Computed values

According to GW (G₀W₀@PBE), BeZnSe2 [P3m1] has a calculated electronic band gap of 3.11 eV.
According to HSE06 hybrid DFT, chromium(III) telluride [R3̄] (ε_[0001] = +1.2%, uniaxial) has a largest local spin magnetic moment μ_spin of 3.172 μB. Measurements on unstrained Cr2Te3 (trigonal, Cr-deficient NiAs-type, P-31c) find an ordered moment of 2.6 μB (for Cr, neutron diffraction).
According to DFT (PBEsol), CdGeN2 [P3m1] (+3% biaxial strain in the (10-10) plane) has an atomic volume of 13.9 A^3/atom.
At the DFT (PBEsol) level, strontium hafnium tin oxide (Sr₂HfSnO₆) [I4/m] (remark: doubtful) shows a direction-averaged hole mass mh (harmonic mean) of 2.256 m_0.